{"formula": "Al2 In1 P3", "sg": "P3m1, no. 156", "case": "keeping the GaAl₂P₃ lattice", "xc": "HSE06@PBE", "theoretical energy gap [eV]": 1.73}
{"formula": "C2 Hf1 Si1", "sg": "P3m1, no. 156", "case": "+2% uniaxial strain parallel to [11̄00]", "xc": "PBEsol", "remark": "without LO-TO splitting", "highest Γ-point phonon frequency [cm⁻¹]": 777}
{"formula": "hcp Cd", "sg": "P6₃/mmc, no. 194", "xc": "PW91", "bulk resistivity × MFP, basal plane [10⁻¹⁶ Ω m²]": 10.70, "ρ_0 × λ (∥ c) [10⁻¹⁶ Ω m²]": 10.02}
{"formula": "rock-salt CsF", "sg": "Fm3̄m, no. 225", "case": "-3% equibiaxial strain in (001)", "xc": "r2SCAN", "volume [Å³ per atom]": 26.0, "experiment": "unstrained CsF (Fm-3m): volume 27.11 Å³/atom (diffraction)"}